First-principles data

Q: What does r2SCAN+D3(BJ) give for C$_6$H$_2$Ga$_2$Cl$_2$O$_4$ in P$\bar{1}$, triclinic (uniaxial strain ∥ [100]: +0.8%)?
A: The volume is 12.9 Å^3/atom.

Task: estimate the DFT (r2SCAN) result for In$_2$Al$_3$AsP$_4$ in R3m, rhombohedral.
Answer: volume 23.0 Å^3/atom

Q: What does SevenNet-l3i5 (machine-learned potential) give for Ge$_5$Si$_2$ in R3m, rhombohedral (under 3 GPa pressure)?
A: The volume is 21.8 Å^3/atom.

Task: estimate the DFT (r2SCAN) result for Sc$_4$RhCu$_2$Al in R$\bar{3}$m, rhombohedral.
Answer: volume 17.6 Å^3/atom

Task: estimate the DFT (r2SCAN) result for Mo5Re in C2/m.
Answer: volume 15.5 Å^3/atom

Task: estimate the r2SCAN+rVV10 result for Pb7SiC4 in P3m1 (at 2 GPa).
Answer: volume 23.0 Å^3/atom

Task: estimate the MS1 result for Ta$_2$Pd$_2$AlIn in P$\bar{4}$m2, tetragonal.
Answer: volume 18.7 Å^3/atom

Task: estimate the DFT (PBEsol) result for FeAgCu$_2$ in I$\bar{4}$m2, tetragonal.
Answer: volume 12.9 Å^3/atom

In experiments on unstrained SiO2 (C2/c), the volume is 12.71 Å³/atom (diffraction).
Q: What does non-SCC DFTB (tight binding) give for coesite (silica) (uniaxial strain ∥ [001]: -1.6%)?
A: The volume is 10.9 Å^3/atom.

Task: estimate the DFT (PBEsol) result for V$_6$GeGa in Pm$\bar{3}$, cubic (under 6 GPa pressure).
Answer: volume 12.8 Å^3/atom

Task: estimate the DFT (PBEsol) result for Mn$_2$Ru$_5$RhGa$_4$ in Cm, monoclinic (+2% equibiaxial strain in (010)) (remark: not the ground state).
Answer: volume 13.4 Å^3/atom

Q: What does PET-OMat-S (machine-learned potential) give for orthorhombic ZnAu₂GeS₄ in Pmn2₁, orthorhombic?
A: The volume is 23.4 Å^3/atom.

Q: What does PET-OMat-S (machine-learned potential) give for MnNiN2 in I-42d?
A: The volume is 9.9 Å^3/atom.

Task: estimate the r2SCAN+rVV10 result for SnMo$_2$Se$_4$Te$_2$ in P3m1, trigonal.
Answer: volume 24.7 Å^3/atom

In the lab, unstrained AlAs (F-43m) shows a volume of 22.67 Å³/atom (diffraction).
Q: What does DFT (PBEsol) give for NiAs-type aluminum arsenide (uniaxial strain ∥ [0001]: -1%)?
A: The volume is 18.0 Å^3/atom.

Q: What does PET-OMat-S (machine-learned potential) give for Ta$_2$Nb$_2$SiP$_7$ in P1, triclinic?
A: The volume is 16.3 Å^3/atom.